Within r2SCAN+rVV10, Na$_{2}$AgAs (Cmcm, no. 63) is found to have a ρ$_{calc}$ of 4.27 g/cc, an energy relative to competing phases of -50 meV/atom and an E$_{coh}$ of 2.57 eV/atom.
Within r2SCAN, Ti$_{5}$Pb$_{3}$O (P6$_{3}$/mcm, no. 193) is found to have a magnetization M of 0.00 μ_B/atom.
NaPb$_{2}$BiTe$_{4}$ (P2/m, no. 10) was studied in r2SCAN+rVV10, where its average volume per atom equals 32.8 Å3/atom.
Within r2SCAN, UWB$_{2}$ (Pnma, no. 62) is found to have an rms group velocity of electrons at the Fermi energy of 1.37 10⁵ m/s.
Within r2SCAN+rVV10, LiLaGe$_{2}$ (Pnma, no. 62) is found to have an average volume per atom of 21.4 Å3/atom. When it is measured, the volume is 21.35 Å³/atom (200 K, diffraction).
Within phonons alone in r2SCAN, at 300 K, La1 Os1 Pt1 Si2 (I-4m2) is found to have an electronic mean free path ℓ at T = 300 K calculated with r²SCAN of 12.1 nm.
niobium trisulfide-I was studied in r2SCAN+D4, where its electron effective mass m* equals 0.62 mₑ.
Within r2SCAN, SrLaPt$_{2}$Sb$_{2}$ (P$\bar{3}$m1, no. 164) is found to have a ρ(300 K) for 8 nm × 8 nm wire from r2SCAN of 32.6 μΩ-cm.